DFT results

SnPtO4 in Cmmm, No. 65 was studied in HISS+SOC, where its theoretical smallest direct gap equals 2.722 eV.

Within HSE12s, the (100) surface of AgCd2AlO4 in I-42m (5.1 Å film) is found to have a theoretical smallest direct gap of 2.258 eV.

A (110)-cut slab of TiRhAs (thickness: approx. 8 Å, indexing: ordered cell, substitution: P for outermost As) was studied in WC (remark: doubtful: the gap is so narrow that the bands may be crossed or inverted), where its theoretical smallest direct gap equals 0.058 eV.

An ultrathin sheet of Sr2TeBr2 in R-3m, No. 166 (1-layer) was studied in HSEsol+SOC, where its theoretical smallest direct gap equals 3.906 eV.

A (010)-oriented surface of BaO3 in Aea2, No. 41 (7.1 Å thick film) was studied in HSEsol+SOC, where its theoretical smallest direct gap equals 4.412 eV.

Within HSE06 hybrid DFT, a (100)-oriented surface of In2S3 in Imm2, No. 44 (11.8 Å thick film) is found to have a theoretical smallest direct gap of 2.852 eV. In experiments on bulk In2S3 (β, I41/amd), the smallest direct gap is 2.03 eV (300 K, optical).

The (11-20) surface of NaIrS2 in P-3m1 (7.3 Å film) was studied in r2SCAN meta-GGA, where its theoretical smallest direct gap equals 0.591 eV.

Within r2SCAN meta-GGA, the (101) surface of La3Ta2N6 in I4/mmm (7.9 Å film) (remark: doubtful: the gap is so narrow that the bands may be crossed or inverted) is found to have a theoretical smallest direct gap of 0.042 eV.

Ag2GeS2Se in Cmc2_1, No. 36 was studied in GW (G0W0@PBEsol), where its theoretical smallest direct gap equals 1.189 eV.

The (110) surface of β-PbO2 in P42/mnm (7.1 Å film) was studied in optB86b-vdW, where its theoretical smallest direct gap equals 0.359 eV.

BeCd3Te4 in I-42m, No. 121 was studied in HSEsol, where its theoretical smallest direct gap equals 1.879 eV.

Within SOGGA, a (11-20)-oriented surface of Ti3Pt2NiGe3 in P3m1, No. 156 (8.2 Å thick film) (remark: doubtful: the gap is so narrow that the bands may be crossed or inverted) is found to have a theoretical smallest direct gap of 0.112 eV.

Within HISS, a (010)-oriented surface of SrCa5S6 in C2/m, No. 12 (18.1 Å thick film) is found to have a theoretical smallest direct gap of 3.451 eV.

Within HSE06 hybrid DFT, Li4CaSb2 in R-3m, No. 166 is found to have a theoretical smallest direct gap of 2.191 eV.

The (001) surface of MoSi2O6 in C2/c (4.9 Å film) was studied in HSE06 hybrid DFT, where its theoretical smallest direct gap equals 1.608 eV.

Within HSE06 hybrid DFT, a (001)-oriented surface of Zr2TiO6 in P4_2/mnm, No. 136 (14.1 Å thick film) is found to have a theoretical smallest direct gap of 3.971 eV.

Within r2SCAN+D3(BJ)-ATM, a (100)-oriented surface of LiBaGaP2 in C2/m, No. 12 (21.6 Å thick film) is found to have a theoretical smallest direct gap of 0.769 eV.

A (110)-oriented surface of zinc blende BeO (13.4 Å thick film) was studied in DFT-LDA, where its theoretical smallest direct gap equals 5.907 eV. In the lab, bulk BeO (P63mc) shows a band gap of 10.59 eV (ground-state structure, not zinc-blende; at Γ).

Within HSE06@PBE, ordered Mg0.5Zn0.5O in Pmc2_1, No. 26 is found to have a theoretical smallest direct gap of 3.892 eV. Experimentally, Mg0.5Zn0.5O (alloy, P63mc) has a band gap of 4.5 eV (film).

A (100)-cut slab of ordered Cd0.6Zn0.4S (approx. thickness: 8 Å, orientation: {110} (parent cubic basis), substitution: Te for outermost S) was studied in HSE06 hybrid DFT, where its theoretical smallest direct gap equals 2.025 eV.

A (100)-oriented surface of ordered Ga0.5Al0.5Sb in Pmn2_1, No. 31 (13.0 Å thick film) was studied in HSE06 hybrid DFT, where its theoretical smallest direct gap equals 1.711 eV.

MgSnO2 in Ama2 was studied in r2SCAN-L, where its theoretical smallest direct gap equals 2.519 eV.

A (010)-oriented surface of CuAlSTe in Cc, No. 9 (11.9 Å thick film) was studied in HSE03, where its theoretical smallest direct gap equals 2.207 eV.

A (11-20)-oriented surface of RaCd2P2 in P-3m1, No. 164 (11.0 Å thick film) was studied in HSE06 hybrid DFT, where its theoretical smallest direct gap equals 1.076 eV.

Within HSEsol, ordered InTe0.5Se0.5 in P-3m1, No. 164 is found to have a theoretical smallest direct gap of 0.849 eV.

An ultrathin sheet of CdBr2 in R-3m, No. 166 (4 monolayers) was studied in HSE06+D3, where its theoretical smallest direct gap equals 4.199 eV and its hole mass (harmonic mean over directions) equals 2.164 m_e.

Within HSE12s, a (101)-oriented surface of RbAuS2 in P4/mbm, No. 127 (14.5 Å thick film) is found to have a theoretical smallest direct gap of 1.884 eV.

Within SCAN+rVV10, a (010)-oriented surface of Ag2HgSiS3Se in Cm, No. 8 (7.9 Å thick film) is found to have a theoretical smallest direct gap of 1.801 eV.

Within HSE06+D3(BJ), an ultrathin sheet of PtPd3Se8 in C2/m, No. 12 (1-layer) is found to have a theoretical smallest direct gap of 1.623 eV.

A (001)-oriented surface of CaMgF4 in C2/c, No. 15 (7.8 Å thick film) was studied in HISS, where its theoretical smallest direct gap equals 9.014 eV.

A (100)-oriented surface of NaAuSe2 in P2_1/c, No. 14 (13.6 Å thick film) was studied in HSE06 hybrid DFT, where its theoretical smallest direct gap equals 1.710 eV.

The (100) surface of HfTi2SiO8 in Cmm2 (9.6 Å film) was studied in r2SCAN meta-GGA, where its theoretical smallest direct gap equals 1.583 eV.